- Zr2TiO6 (Immm, No. 71): GGA-PBE crystal density 5.685 g/cm^3, average nearest-neighbor distance ⟨d_NN⟩ 2.137 Å, cell length a 3.577 Å, b lattice parameter 5.028 Å, lattice parameter c 10.60 Å, average distance from the Ti site to its 8 nearest neighbors 2.134 Å
- Zr3TaC4 (P-6m2, No. 187): GGA-PBE crystal density 7.088 g/cm^3, average nearest-neighbor distance ⟨d_NN⟩ 2.214 Å, cell length a 3.835 Å, lattice parameter c 9.246 Å, average distance from the Zr site to its 5 nearest neighbors 2.263 Å
- YScAl2O6 (Imm2): GGA-PBEsol crystal density 4.816 g/cm^3, average nearest-neighbor distance ⟨d_NN⟩ 1.934 Å, cell length a 5.168 Å, b lattice parameter 7.380 Å, lattice parameter c 5.131 Å, average distance from the Y site to its 5 nearest neighbors 2.278 Å
- SnSi3 (R3m, No. 160): GGA-PBE crystal density 3.511 g/cm^3, average nearest-neighbor distance ⟨d_NN⟩ 2.432 Å, cell length a 4.073 Å, lattice parameter c 20.05 Å, average distance from the Sn site to its 4 nearest neighbors 2.567 Å
- Mo2Nb2Ge3Si5 (Amm2, No. 38): r²SCAN crystal density 6.973 g/cm^3, average nearest-neighbor distance ⟨d_NN⟩ 2.659 Å, cell length a 9.282 Å, b lattice parameter 4.647 Å, lattice parameter c 8.127 Å, average distance from the Nb site to its 10 nearest neighbors 2.686 Å
- WC-type niobium mononitride: LDA crystal density 8.459 g/cm^3, average nearest-neighbor distance ⟨d_NN⟩ 2.205 Å, cell length a 2.921 Å, lattice parameter c 2.841 Å, shortest distance between niobium and a neighbouring atom 2.205 Å; vs measured: a = 2.94, c = 2.79 Å (diffraction); NbN (phase not stated): density 8470 kg/m³
- spinel CdIn2O4 (Fd-3m), -1.5% biaxial strain in the (001) plane: GGA-PBEsol crystal density 7.045 g/cm^3, average nearest-neighbor distance ⟨d_NN⟩ 2.171 Å, shortest Cd–X distance (X in the first shell) 2.187 Å, maximum first-shell bond length around cadmium 2.187 Å, lattice strain Δd/d_0 of the (001) planes 2.033 %; vs measured: unstrained CdIn2O4 (spinel, Fd-3m): density 6.92 g/cm³ (powder)
- BaZr3O6 (P4/mmm): GGA-PBEsol crystal density 6.062 g/cm^3, average nearest-neighbor distance ⟨d_NN⟩ 2.198 Å, cell length a 4.120 Å, lattice parameter c 8.182 Å, average first-shell bond length around the Zr site 2.434 Å
- In3Ag5O4 (Pm): GGA-PBE crystal density 7.040 g/cm^3, average nearest-neighbor distance ⟨d_NN⟩ 2.144 Å, cell length a 4.019 Å, b lattice parameter 6.634 Å, lattice parameter c 8.385 Å, β angle of the conventional unit cell 90.18 degrees
- TiSiO4 (P63mc): GGA-PBE crystal density 1.850 g/cm^3, average nearest-neighbor distance ⟨d_NN⟩ 1.662 Å, cell length a 5.624 Å, lattice parameter c 9.171 Å, average distance from the Ti site to its 4 nearest neighbors 1.810 Å
- ZnIn2Se4 (Fd-3m): r²SCAN crystal density 5.814 g/cm^3, average nearest-neighbor distance ⟨d_NN⟩ 2.571 Å, cell length a 11.18 Å, shortest distance between indium and a neighbouring atom 2.748 Å; vs measured: ZnIn2Se4 (tetragonal, I-4): density 5.443 g/cm³ (calculated from measured lattice constants)
- CSi2 (P3m1, No. 156): r²SCAN crystal density 3.084 g/cm^3, average nearest-neighbor distance ⟨d_NN⟩ 2.045 Å, cell length a 2.862 Å, lattice parameter c 20.69 Å, average distance from the C site to its 4 nearest neighbors 1.757 Å
- Al2Rb2SO3 (R-3m, No. 166): GGA-PBE crystal density 3.072 g/cm^3, average nearest-neighbor distance ⟨d_NN⟩ 2.232 Å, cell length a 5.785 Å, lattice parameter c 17.06 Å, average distance from the Rb site to its 23 nearest neighbors 3.753 Å
- Ti3VSi8 (Pmm2, No. 25): GGA-PBEsol crystal density 4.263 g/cm^3, average nearest-neighbor distance ⟨d_NN⟩ 2.478 Å, cell length a 3.485 Å, b lattice parameter 3.556 Å, lattice parameter c 13.18 Å, average distance from the V site to its 10 nearest neighbors 2.593 Å
- Nb2CSi (R-3m): r²SCAN crystal density 6.603 g/cm^3, average nearest-neighbor distance ⟨d_NN⟩ 2.328 Å, cell length a 3.204 Å, lattice parameter c 19.17 Å, average distance from the Nb site to its 3 nearest neighbors 2.191 Å
- hafnium phosphide (Fm-3m, No. 225): GGA-PBE crystal density 9.711 g/cm^3, average nearest-neighbor distance ⟨d_NN⟩ 2.616 Å, cell length a 5.233 Å, average distance from the P site to its 6 nearest neighbors 2.616 Å; vs measured: HfP (hexagonal, P63/mmc): density 9.78 g/cm³ (theoretical (X-ray) density)
- Li4LaNbN4 (P2/m): GGA-PBEsol crystal density 4.726 g/cm^3, average nearest-neighbor distance ⟨d_NN⟩ 2.036 Å, cell length a 5.434 Å, b lattice parameter 3.303 Å, lattice parameter c 6.185 Å, β angle of the conventional unit cell 92.55 degrees
- cubic SrF2 (Fm-3m), -0.5% biaxial strain in the (110) plane: GGA-PBEsol crystal density 4.396 g/cm^3, average nearest-neighbor distance ⟨d_NN⟩ 2.484 Å, shortest F–X distance (X in the first shell) 2.484 Å, maximum first-shell bond length around fluorine 2.493 Å, lattice strain Δd/d_0 of the (110) planes 0.431 %; vs measured: unstrained SrF2 (Fm-3m): density 4.24 g/cm³ (293 K)
- V2NiMnO7 (C2, No. 5): GGA-PBE (remark: not the ground state) crystal density 4.036 g/cm^3, average nearest-neighbor distance ⟨d_NN⟩ 1.783 Å, cell length a 6.417 Å, b lattice parameter 8.564 Å, lattice parameter c 5.040 Å, β angle of the conventional unit cell 103.4 degrees
- lead hafnate (P4mm, No. 99), at 4 GPa: GGA-PBEsol crystal density 10.53 g/cm^3, average nearest-neighbor distance ⟨d_NN⟩ 2.123 Å, shortest distance between lead and a neighbouring atom 2.568 Å
- Cu3Au-type SnPt3: GGA-PBE crystal density 17.46 g/cm^3, average nearest-neighbor distance ⟨d_NN⟩ 2.871 Å, cell length a 4.060 Å, average distance from the Pt site to its 12 nearest neighbors 2.871 Å; vs measured: a = 4.01 Å (L1_2, 298 K)
- Ga2PdLi (Fm-3m, No. 225), +1.6% biaxial strain in the (001) plane: GGA-PBEsol crystal density 7.356 g/cm^3, average nearest-neighbor distance ⟨d_NN⟩ 2.647 Å, shortest Pd–X distance (X in the first shell) 2.647 Å, maximum first-shell bond length around palladium 2.647 Å, lattice strain Δd/d_0 of the (001) planes -2.248 %
- ScBN2 (P3m1): r²SCAN crystal density 3.512 g/cm^3, average nearest-neighbor distance ⟨d_NN⟩ 1.740 Å, cell length a 2.996 Å, lattice parameter c 20.39 Å, average distance from the Sc site to its 4 nearest neighbors 2.006 Å
- bismuth(III) sulfide (R-3m, No. 166): PBE+D3(BJ) crystal density 6.719 g/cm^3, average nearest-neighbor distance ⟨d_NN⟩ 2.777 Å, cell length a 4.012 Å, lattice parameter c 27.35 Å, average first-shell bond length around the S site 2.847 Å; vs measured: Bi2S3 (bismuthinite, Pnma): density 6.8 g/cm³ (specific gravity of mineral)
- AlSc6LuN8 (Pmm2, No. 25): GGA-PBE crystal density 5.296 g/cm^3, average nearest-neighbor distance ⟨d_NN⟩ 2.223 Å, cell length a 3.176 Å, b lattice parameter 4.535 Å, lattice parameter c 12.71 Å, average distance from the Lu site to its 6 nearest neighbors 2.294 Å
- Co3Ir3W2 (Amm2, No. 38): GGA-PBEsol crystal density 17.96 g/cm^3, average nearest-neighbor distance ⟨d_NN⟩ 2.564 Å, cell length a 4.245 Å, b lattice parameter 5.353 Å, lattice parameter c 9.125 Å, average distance from the Ir site to its 12 nearest neighbors 2.644 Å
- zincblende indium(III) phosphide: LDA crystal density 4.906 g/cm^3, average nearest-neighbor distance ⟨d_NN⟩ 2.521 Å, cell length a 5.823 Å, average distance from the In site to its 4 nearest neighbors 2.521 Å; vs measured: density 4.8 g/cm³ (zincblende), a = 5.869 Å (sphalerite, 298 K)
- alpha-tantalum metal, +2.4% uniaxial strain along [110]: r²SCAN crystal density 16.46 g/cm^3, average nearest-neighbor distance ⟨d_NN⟩ 2.844 Å, shortest Ta–X distance (X in the first shell) 2.844 Å, maximum first-shell bond length around tantalum 2.903 Å, average transverse strain -0.757 %; vs measured: unstrained Ta (Im-3m): density 16.7 g/cm³
- TaMg14Ca (P-6m2, No. 187): GGA-PBEsol crystal density 2.576 g/cm^3, average nearest-neighbor distance ⟨d_NN⟩ 3.056 Å, cell length a 6.406 Å, lattice parameter c 10.18 Å, average distance from the Ta site to its 12 nearest neighbors 3.104 Å
- Lu3Si2F (P-4m2): GGA-PBEsol crystal density 7.926 g/cm^3, average nearest-neighbor distance ⟨d_NN⟩ 2.507 Å, cell length a 3.647 Å, average first-shell bond length around the Lu site 2.507 Å
- PdNi2Co2 (R-3m, No. 166): GGA-PBEsol crystal density 9.927 g/cm^3, average nearest-neighbor distance ⟨d_NN⟩ 2.450 Å, cell length a 2.541 Å, lattice parameter c 30.67 Å, average distance from the Pd site to its 12 nearest neighbors 2.584 Å
- fcc indium: GGA-PBEsol crystal density 7.464 g/cm^3, average nearest-neighbor distance ⟨d_NN⟩ 3.306 Å, cell length a 4.675 Å, shortest distance between indium and a neighbouring atom 3.306 Å; vs measured: In (face-centred tetragonal, I4/mmm): density 7.31 g/cm³ (293 K)